Simulation summary

Calculations on GaGeSb (P-3m1, trigonal) with r2SCAN+rVV10 yield a formation energy of -0.05 eV per atom. With r2SCAN+rVV10, we obtain for wurtzite-derived Mg2SbN3 (Cmc21, orthorhombic) a formation energy of -0.58 eV per atom. Calculations on Ba4BiFe5O13 (P63mc, hexagonal) with DFT-r2SCAN yield a formation energy of -2.12 eV per atom. Calculations on niobium(IV) oxide (P21/c, monoclinic) with DFT-r2SCAN yield a formation energy of -2.74 eV per atom. As measured, NbO2 (I41/a) has a formation enthalpy of -798.15 kJ/mol (298 K). With vdW-DF-cx, we obtain for germanium(II) telluride (R-3m, rhombohedral) a formation energy of -0.08 eV per atom. Experimentally, GeTe (R3m) has a formation enthalpy of -49.6 kJ/mol (at 298 K). With DFT-r2SCAN, we obtain for SrMn3HfN5 (R3m, rhombohedral) a formation energy of -0.86 eV per atom. With DFT-r2SCAN, we obtain for Sc3NbN4 (P-3m1, trigonal) a formation energy of -1.85 eV per atom. With DFT-r2SCAN, we obtain for GaZr2MoN5 (P3) a formation energy of -1.08 eV per atom. Calculations on BiTiRuO6 (P312, trigonal) with DFT-r2SCAN yield a formation energy of -1.92 eV per atom. Calculations on Nb2S5 (Cm) with r2SCAN+rVV10 yield a formation energy of -1.04 eV per atom. Calculations on fluorite-type PtGa2 (Fm-3m) with DFT-r2SCAN yield a formation energy of -0.63 eV per atom. With DFT-r2SCAN, we obtain for hexagonal Al4SiC4 a formation energy of -0.09 eV per atom. With DFT-r2SCAN, we obtain for BaNi3Se4 (P6/mmm, hexagonal) a formation energy of -0.71 eV per atom. With r2SCAN+U+rVV10, we obtain for Ni2Fe10O15(SeO3)2 (R-3c) a formation energy of -1.45 eV per atom. Calculations on BeSiN2 (Pmc21) with DFT-r2SCAN yield a formation energy of -1.39 eV per atom. Calculations on Tl3In2O5(OH)5 (Pnma, orthorhombic) with r2SCAN+rVV10 yield a formation energy of -1.21 eV per atom. With DFT-r2SCAN, we obtain for Sr3O2 (P21/c, monoclinic) a formation energy of -2.33 eV per atom. Calculations on MnFe6In3GaTiO18 (Pc, monoclinic) with r2SCAN+U yield a formation energy of -1.94 eV per atom. With DFT-r2SCAN, we obtain for V5CrGa3N3 (C2/m) a formation energy of -0.80 eV per atom. Calculations on Ti4Te5 (P-1) with r2SCAN+rVV10 yield a formation energy of -0.85 eV per atom. Calculations on Cu2IrO5 (C2/c, monoclinic) with DFT-r2SCAN yield a formation energy of -0.71 eV per atom. Calculations on hexagonal nickel monotelluride with DFT-r2SCAN yield a formation energy of -0.15 eV per atom. As measured, NiTe (P63/mmc) has a formation enthalpy of -37.6 kJ/mol (NiAs type, 298 K). Calculations on Sn3Ge5 (P21/m, monoclinic) with DFT-r2SCAN yield a formation energy of 0.04 eV per atom. Calculations on PtWSe4 (P21/m, monoclinic) with r2SCAN+rVV10 yield a formation energy of -0.45 eV per atom. Calculations on Ra2MoO4 (Pnma) with DFT-r2SCAN yield a formation energy of -2.45 eV per atom. Calculations on ZnTi2GeS6 (Pm, monoclinic) with r2SCAN+rVV10 yield a formation energy of -1.14 eV per atom. Calculations on Cu5V2O9 (P-6m2, hexagonal) with r2SCAN+U yield a formation energy of -1.31 eV per atom. Calculations on SrTa2S6 (P21/c) (no spin) with DFT-r2SCAN yield a formation energy of -1.40 eV per atom. With DFT-r2SCAN, we obtain for MgPt7 (Fm-3m, cubic) a formation energy of -0.35 eV per atom. In experiments on it, the formation enthalpy is -0.2736 eV/atom (powder, 298 K, solution calorimetry in liquid tin). With DFT-r2SCAN, we obtain for SrMo2O6 (P4/mmm, tetragonal) a formation energy of -2.48 eV per atom. Calculations on Ni3Cu3Te (C2/m, monoclinic) with DFT-r2SCAN yield a formation energy of -0.03 eV per atom. With r2SCAN+U, we obtain for CaFeScO4 (P21/c) a formation energy of -2.97 eV per atom.